Computed values

compound & space group & system & theory & remark & result & observed \\
\hline
GaSe & P63/mmc & +2% biaxial strain in the (11-20) plane & LDA & - & DOS within ~0.2 eV of E$_F$ 0.281 states/eV per atom; strain energy E$_s$ 6.970 meV per atom; mean biaxial stress (tension positive) 3.004 GPa & - \\
IrRu$_2$Ni & P$\bar{6}$m2, hexagonal & - & PBE & - & calculated band gap E$_g$ 0.00 eV & - \\
PbZrO3 & Pnma & - & HSE06@PBE & - & calculated min. direct gap 3.854 eV & - \\
MnNiSe2 & R-3m & - & MACE-MPA-0 (machine-learned potential) & - & compression modulus 82 GPa & - \\
ReO3-type aluminium trifluoride & - & biaxially strained by +2% in the (001) plane & WC & - & V/N 12.3 A^3/atom & unstrained AlF3 (R-3c): volume = 10.92 Å³/atom (diffraction) \\
HfPtS$_2$Se$_2$ & - & two-dimensional crystal, in-plane strain: +3.2%, biaxial & PBE0@PBE & doubtful & VBM depth below vacuum 6.85 eV & - \\
Hf4S7Se & P3m1 & - & HSE06@PBE & - & calculated band gap E$_g$ 1.58 eV & - \\
FeNi5 & P-3m1 & - & EAM (force field) & - & compression modulus 167 GPa & - \\